DFT results

HSE12s run on Cr8V(100) surface [I4/mmm], 8.5 Å slab (remark: doubtful: it includes the strain energy of another functional's geometry) finished: γ_surf = 4.03 J/m^2
HISS run on NaTl2CrCl6 [P-3m1], (11-20) surface, 13.8 Å film finished: theoretical energy band gap = 4.46 eV
r²SCAN+D3(BJ)-ATM run on RuBa2LiO6(110) surface [Fm-3m], 5.6 Å slab finished: VBM depth below vacuum = 4.93 eV
optPBE-vdW run on SrRuCuO5 [C2/c], neutral Ru-on-Cu antisite, 32-atom cell finished: D(E) averaged from about 0.4 eV below to about 0.4 eV above E_F = 0.675 states/eV per atom
MACE-MPA-0 (machine-learned potential) run on Fe3C [Pnma] finished: volume = 9.5 A^3/atom [observed: volume = 9.68 Å³/atom (160 K, diffraction)]
DFT-PBEsol run on GaCu2Y2(100) surface [Cmmm], 8.1 Å slab finished: γ_surf = 1.44 J/m^2
DFT-PBEsol run on Mg2Pd3Sn2 [R3m], (11-20) surface, 6.7 Å film finished: D(E) averaged from about 0.2 eV below to about 0.2 eV above E_F = 0.471 states/eV per atom
DFT-HSE06 run on SnPb4Te5(100) surface [I4/mmm], 4.5 Å slab finished: VBM depth below vacuum = 4.88 eV
DFT-HSE06 run on NaPSe3 [P-1], neutral Va_Na defect, 30-atom simulation cell, with respect to the elemental phases (remark: doubtful: it includes the strain energy of another functional's geometry) finished: energy of formation = 3.38 eV
DFT-r2SCAN run on Nb4SiC2 [Cmcm], neutral Va_Nb defect (4-fold site), 42 atoms/cell finished: D(E) averaged from about 0.4 eV below to about 0.4 eV above E_F = 0.377 states/eV per atom
DFT-r2SCAN run on CuCo4Sc5(110) surface [P4/mmm], 8.7 Å slab finished: γ_surf = 1.81 J/m^2
DFT-HSE06 run on orthorhombic perovskite TiBaO3, Ru_Ti defect, 1 out of 6 (remark: doubtful: the cell isn't fully relaxed) finished: theoretical largest spacing between adjacent energy levels near the Fermi level = 1.806 eV, theoretical energy gap between occupied and unoccupied states = 1.806 eV, net magnetic moment of the simulation cell (spin only) = 2 Bohr magnetons, highest spin magnetic moment among all atomic sites = 1.213 Bohr magnetons [observed: undoped TiBaO3 (tetragonal, P4mm): band gap = 3.3 eV]
PBEsol+DMFT run on wolframite-type MoNiO4(001) surface [P2/c], 9.7 Å slab (remark: not the ground state) finished: theoretical energy band gap = 2.31 eV [observed: bulk MoNiO4 (P2/c): band gap = 1.7 eV (polycrystal, 295 K, optical reflectance edge)]
PET-OMAD-S (machine-learned potential) run on A15 V3Pd [Pm-3n], Ag substituting for Pd, 1 in 8 finished: substitution energy = 1.75 eV
DFT-HSE06 run on Mg2Si2P3As [C2], Bi_As defect, 1 out of 8 finished: substitution energy = 1.51 eV
DFT-r2SCAN run on Lu4As2SbBi [P2/m] finished: D(E) averaged from about 0.4 eV below to about 0.4 eV above E_F = 0.136 states/eV per atom